First-principles data

Q: What does GFN1-xTB (tight binding) give for GeSi2N4 (Cc) (-0.75% biaxial strain parallel to (001)) (remark: doubtful)?
A: The reciprocal of the direction-averaged inverse hole effective mass is 2.759 m_0.

Task: estimate the GGA-PBEsol result for W2CaSrS6 (P4/mmm).
Answer: formation energy per atom -0.88 eV atom⁻¹

Task: estimate the r2SCAN meta-GGA result for B1 indium(III) phosphide.
Answer: electronic density of states near the Fermi level (within about 0.2 eV) 0.497 states/eV per atom, mean Fermi speed 6.979 10⁵ m/s, GH 42.12 GPa, Young's modulus E in the Hill approximation 108.5 GPa, C11 166.0 GPa and C12 45.35 GPa
When InP (F-43m) is measured, the shear modulus is 34 GPa and the Young's modulus is 89 GPa.

Q: What does GGA-PBEsol give for an ultrathin sheet of InBiSb2Te6 (isotropic in-plane strain of +2.4%)?
A: The average nearest-neighbor distance is 2.992 Å, the separation of the outermost nuclei along the surface normal is 7.142 Å, the minimum first-shell coordination distance d_min of Bi is 3.007 Å and the longest Bi bond length in the first coordination shell is 3.248 Å.

Q: What does PW91 give for SnCs2SiO4 (P-3m1)?
A: The formation energy per atom is -1.29 eV atom⁻¹.

Task: estimate the PET-OMAD-S (machine-learned potential) result for Al5Sb4Bi (I-4m2).
Answer: lowest q = 0 optical phonon frequency ν_opt (minus sign if imaginary) 44.02 cm-1

Task: estimate the PET-OMAD-S (machine-learned potential) result for CuAu-ordered CuInS2 (P-4m2) (-2% uniaxial strain along [100]).
Answer: V/N 20.6 Å³ per atom
In experiments on unstrained CuInS2 (I-42d), the volume is 21.04 Å³/atom (diffraction).

Q: What does DFT-LDA give for ScTiN2 (Pmmn) (+2% uniaxial strain along [010])?
A: The electronic density of states near the Fermi level (within about 0.2 eV) is 0.312 states/eV per atom.